Q: What does PBE+U give for Y3CoO6 [Cmc21]?
A: The net moment is 0.40 μB/atom.

Task: estimate the RPBE result for Ti3CrMo2N6 [P-6] ((0001)-plane biaxial strain: -1.5%).
Answer: net moment 0.03 μB/atom

Q: What does PBEsol give for sodium ferrite [C2/m] (+2% [001] uniaxial strain, lateral dimensions fixed)?
A: The net moment is 0.00 μB/atom.
Experimentally, unstrained NaFeO2 (R-3m) has a saturation moment per atom of 1.25 μB (in a saturating field, pulsed-field magnetization to 25 T).

Task: estimate the PBE result for NbMnC [Pnc2].
Answer: net moment 0.47 μB/atom

Task: estimate the LDA result for perovskite thallium manganese fluoride (remark: not the ground state).
Answer: net moment 1.00 μB/atom

Q: What does PBE+U give for EuLu2ZnO5 [I4/mcm]?
A: The net moment is 0.78 μB/atom.

Q: What does PBE+D3(BJ) give for MoVS2Se2 [P-6m2]?
A: The net moment is 0.11 μB/atom.

Q: What does PBEsol+U give for spinel tricobalt tetroxide?
A: The net moment is 1.04 μB/atom.